Calculated properties

Within DFT-PBEsol, Al5InPAs5 (Cm) is found to have a cell volume per atom of 23 Å³ per atom.

Ag6STeI2 (C2) (-2.25% uniaxial strain along [001]) was studied in DFT-PBE, where its cell volume per atom equals 27 Å³ per atom.

MgCdAsCl (R3m) (at 1 GPa) was studied in PET-MAD-S 1.6 (machine-learned potential), where its cell volume per atom equals 27 Å³ per atom.

Within MACE-MPA-0 (machine-learned potential), TaNb3V2N6 (P3m1) (+1.5% biaxial strain in the (0001) plane) is found to have a cell volume per atom of 10 Å³ per atom.

Within rev-vdW-DF2, ordered Mg0.5Zn0.5S0.5Se0.5 (R3m) is found to have a cell volume per atom of 23 Å³ per atom.

Y2GeSiO7 (Cm) was studied in SevenNet-l3i5+D3(BJ) (machine-learned potential), where its cell volume per atom equals 14 Å³ per atom.

ordered PdNiGe0.5Si1.5 (Pm) (ε_biax = -0.75% in the (001) plane) was studied in DFT-PBEsol, where its cell volume per atom equals 13 Å³ per atom.

Within PBE+U, Fe4SbB3O10 (Cm) is found to have a cell volume per atom of 12 Å³ per atom.

Pt5Ni3 intermetallic (Cmm2) (ε_biax = -1% in the (100) plane) was studied in DFT-PBE, where its cell volume per atom equals 14 Å³ per atom.

Lu4CoSn8 intermetallic (Pmm2) (ε_biax = +0.5% in the (001) plane) was studied in DFT-r2SCAN, where its cell volume per atom equals 24 Å³ per atom.

As measured, unstrained TiCa2SiO6 (Fm-3m) has a volume of 10.17 Å³/atom (diffraction). Within rigid-ion Morse (force field), double perovskite TiCa2SiO6 (+2.4% uniaxial deformation along [001]) is found to have a cell volume per atom of 11 Å³ per atom.

ordered Sn0.25Ge0.25Si0.5O2 (Pm) was studied in PET-OMAD-S (machine-learned potential), where its cell volume per atom equals 9 Å³ per atom.